orpiment (As₂S₃) / DFT (PBE) (remark: it relaxed far from the starting structure) / enthalpy of formation -0.14 eV atom⁻¹ [experiment: formation enthalpy -22.156 kcal/mol, or -0.19216 eV/atom (orpiment, 298 K)]
K2Mo2O7 [P-1] / HSEsol / computed minimum direct band gap 5.00 eV
pyrite-type RhSe₂ [Pa3̄] / r2SCANh / unit cell dimension a 6.044 Å [experiment: a = 5.982 Å (diffraction)]
trigonal Ba₃Bi₂TeO₉ [P3̄c1] / r2SCANh / computed minimum direct band gap 3.32 eV
δ-AlO(OH) [Pmn2₁] / SCAN / mean atomic volume 7.0 Å3/atom [experiment: volume 7.05 Å³/atom (diffraction)]
orthorhombic Mo₂BC [Cmcm] / r2SCAN+rVV10 / unit cell dimension a 3.093 Å / unit-cell parameter b 17.378 Å / unit-cell parameter c 3.060 Å
monoclinic CrF₂ [P2₁/c] / DFT-LDA / μ_spin(Cr) 2.89 Bohr magnetons [experiment: ordered moment 3.96 μB (for Cr, 4.2 K)]
rock-salt SrSe [Fm-3m] / hybrid DFT (HSE06) / maximum Gamma-point phonon wavenumber with the LO-TO correction 201 1/cm / ω_LO(q → 0) 201 1/cm [experiment: zone-centre LO phonon 201 cm⁻¹]
NaCl-type LaS / SCAN / effective isotropic shear modulus μ 42.3 GPa / isotropic modulus of elasticity E 109 GPa / isotropic transverse contraction ratio 0.289 / elastic stiffness constant C11 202 GPa / elastic stiffness constant C12 27.9 GPa / elastic stiffness constant C13 27.9 GPa
scheelite SrWO4 [I41/a] / optB86b-vdW / computed bandgap energy 4.40 eV
stibnite Sb₂S₃ / DFT (PBE) (remark: the highest of several in any direction) / ω_LO(q → 0) 331 1/cm
scheelite-type PbWO4 [I41/a], on the r2SCAN+D4 structure / DFT (r2SCAN) (remark: of the electrons alone, at long wavelengths) / optical index n 2.14 / linear birefringence 0.0606 [experiment: refractive index 2.3 (single crystal), size of the birefringence 0.08 (stolzite, at 589 nm)]